DFT results

When In4PO4Cl [C2/m, No. 12] is calculated with LDA, the volume is 17.5 Å³ per atom.

When alpha-Li3N (-1% (0001) biaxial strain) is calculated with PBEsol, the static permittivity is 10.8. In the lab, unstrained Li3N (P6/mmm) shows a static permittivity of 6 (along c, infrared reflectivity).